## CuSr2F6 (Cmce)
HSE06 hybrid DFT results
calculated Eg^dir: 4.52 eV
bandgap calculated with spin–orbit coupling (SOC): 4.51 eV

## Te2SO7 (Pmn21)
HSE06 hybrid DFT results
calculated Eg^dir: 5.01 eV

## HgLiAsO4 (C2)
r2SCAN meta-GGA results
calculated Eg^dir: 2.76 eV

## AsPO5 (P212121)
HSE06 hybrid DFT results
calculated Eg^dir: 4.50 eV
bandgap calculated with spin–orbit coupling (SOC): 4.50 eV
mass density: 3.91 g/cm3
ΔE vs. competing phases: -64 meV/atom

## VMgCuO4 (Cmcm)
HSE06 hybrid DFT results
calculated Eg^dir: 2.87 eV

## ZrO2 (Pbcn)
HSE06 hybrid DFT results
calculated Eg^dir: 5.96 eV
expt.: ZrO2 (monoclinic, P21/c): smallest direct gap = 5.3 eV (electron energy loss spectroscopy)

## BiTlSe2 (R-3m)
HSE06 hybrid DFT results
calculated Eg^dir: 0.50 eV

## NbAgRb2S4 (Fddd)
HSE06 hybrid DFT results
calculated Eg^dir: 3.15 eV

## As2Te2Se (R-3m)
HSE06 hybrid DFT results
calculated Eg^dir: 0.76 eV
bandgap calculated with spin–orbit coupling (SOC): 0.51 eV
expt.: As2Te2Se (amorphous): optical gap = 1.2 eV (absorption gap extrapolated to 0 K)

## orthorhombic BaCO3 (Pnma)
HSE06 hybrid DFT results
calculated Eg^dir: 6.27 eV

## HgBeSe2 (I-42d)
HSE06 hybrid DFT results
calculated Eg^dir: 1.86 eV
bandgap calculated with spin–orbit coupling (SOC): 1.76 eV

## Cu2In2SeS3 (C2)
HSE06 hybrid DFT results
calculated Eg^dir: 1.18 eV
bandgap calculated with spin–orbit coupling (SOC): 1.17 eV
mass density: 4.94 g/cm3
ΔE vs. competing phases: 4 meV/atom
expt.: CuInS1.5Se0.5 (alloy, I-42d): band gap = 1.3 eV (film, spray pyrolysis); CuInSe0.5S1.5 (alloy, I-42d): band gap = 1.33 eV (film, 295 K, optical transmission)

## CaSb4Te7 (P-3m1)
HSE06+D3 results
calculated Eg^dir: 0.45 eV
bandgap calculated with spin–orbit coupling (SOC): 0.00 eV
mass density: 6.43 g/cm3
ΔE vs. competing phases: 28 meV/atom

## MnSiO3 (C2/c)
r2SCAN+U+rVV10 results
calculated Eg^dir: 3.28 eV

## SnHgAg2Te2S2 (C2)
HSE06 hybrid DFT results
calculated Eg^dir: 0.83 eV

## Cu2Lu3CsTe6 (C2/m)
HSE06 hybrid DFT results
calculated Eg^dir: 1.37 eV
bandgap calculated with spin–orbit coupling (SOC): 0.85 eV

## Sr3YMg8P8O32 (P3)
PBE0 results
calculated Eg^dir: 2.50 eV
mass density: 3.06 g/cm3
ΔE vs. competing phases: 55 meV/atom

## Ba2SrSeO6 (Fm-3m)
r2SCAN meta-GGA results
calculated Eg^dir: 3.40 eV

## Mo6Fe6LaSr11O36 (P1)
r2SCAN+U results
calculated Eg^dir: 0.76 eV
bandgap calculated with spin–orbit coupling (SOC): 0.49 eV

## Cr2InKO8 (R-3)
HSE06 hybrid DFT results
calculated Eg^dir: 4.10 eV

## CuNa2As (Cmcm)
GGA-PBEsol results
calculated Eg^dir: 0.65 eV

## Zr2Cs3I9 (P63/mmc)
HSE06 hybrid DFT results
calculated Eg^dir: 1.35 eV
bandgap calculated with spin–orbit coupling (SOC): 1.13 eV

## Ag5Hg4P8Cl5 (C2/m)
HSE06 hybrid DFT results
calculated Eg^dir: 2.25 eV
bandgap calculated with spin–orbit coupling (SOC): 1.96 eV

## ordered CaSe0.5S0.5 (R-3m)
HSE06 hybrid DFT results
calculated Eg^dir: 3.95 eV
bandgap calculated with spin–orbit coupling (SOC): 2.93 eV